{"formula": "Pt₃Fe₁₃", "sg": "No. 38", "xc": "r2SCAN meta-GGA", "mean atomic volume [A^3/atom]": 12.7}
{"formula": "RbAg2F4", "sg": "Fddd", "xc": "r2SCAN meta-GGA", "mean atomic volume [A^3/atom]": 17.6}
{"formula": "Co₂GeO₄", "sg": "No. 122", "xc": "r2SCAN meta-GGA", "mean atomic volume [A^3/atom]": 12.1}
{"formula": "PbGe₂O₆", "sg": "No. 150", "xc": "r2SCAN meta-GGA", "mean atomic volume [A^3/atom]": 10.7}
{"formula": "Rh₂InFe₃O₉", "sg": "No. 167", "xc": "r2SCAN+U", "mean atomic volume [A^3/atom]": 11.1}
{"formula": "MgY₂Te₄", "sg": "No. 227", "xc": "r2SCAN meta-GGA", "mean atomic volume [A^3/atom]": 35.2}
{"formula": "VCrF₇", "sg": "No. 2", "xc": "r2SCAN+U+rVV10", "mean atomic volume [A^3/atom]": 12.4}
{"formula": "PdB₃", "sg": "No. 123", "xc": "r2SCAN meta-GGA", "mean atomic volume [A^3/atom]": 10.0}
{"formula": "Ni₂TeS₂", "sg": "No. 123", "xc": "r2SCAN+rVV10", "mean atomic volume [A^3/atom]": 18.6}
{"formula": "GaFe₃O₆", "sg": "No. 148", "xc": "r2SCAN+U", "mean atomic volume [A^3/atom]": 10.1}
{"formula": "Ru₂TiCrSrBa₂KO₁₂", "sg": "No. 11", "xc": "r2SCAN meta-GGA", "mean atomic volume [A^3/atom]": 12.9}
{"formula": "SnBiYO₆", "sg": "No. 107", "xc": "r2SCAN+rVV10", "mean atomic volume [A^3/atom]": 11.9}
{"formula": "Bi₄GaZn₃Y", "sg": "No. 147", "xc": "r2SCAN+rVV10", "mean atomic volume [A^3/atom]": 25.8}
{"formula": "SrMnO₆S", "sg": "No. 2", "xc": "r2SCAN+U", "mean atomic volume [A^3/atom]": 12.6}
{"formula": "CsCl-type CoSc", "xc": "r2SCAN meta-GGA", "mean atomic volume [A^3/atom]": 15.4, "measured": "volume = 15.55 Å³/atom (diffraction)"}
{"formula": "Zn₂Y₂O₅", "sg": "No. 14", "xc": "r2SCAN meta-GGA", "mean atomic volume [A^3/atom]": 13.5}
{"formula": "PbMgK₂", "sg": "No. 63", "xc": "r2SCAN meta-GGA", "mean atomic volume [A^3/atom]": 39.9}
{"formula": "In2AlO4", "sg": "P21/m", "xc": "r2SCAN meta-GGA", "mean atomic volume [A^3/atom]": 12.8}
{"formula": "MoLa₃S₆", "sg": "No. 10", "xc": "r2SCAN+rVV10", "mean atomic volume [A^3/atom]": 23.6}
{"formula": "CdZn4O5", "sg": "I-4", "xc": "r2SCAN meta-GGA", "mean atomic volume [A^3/atom]": 12.6}
{"formula": "GeIrF₈", "sg": "No. 29", "xc": "r2SCAN+rVV10", "mean atomic volume [A^3/atom]": 12.0}
{"formula": "L21 Co₂MnAs", "xc": "r2SCAN meta-GGA", "mean atomic volume [A^3/atom]": 11.8}
{"formula": "PbNi6O8", "sg": "Fm-3m", "xc": "r2SCAN+U", "mean atomic volume [A^3/atom]": 10.3}
{"formula": "Ti₇Ge", "sg": "No. 225", "xc": "r2SCAN meta-GGA", "mean atomic volume [A^3/atom]": 16.6}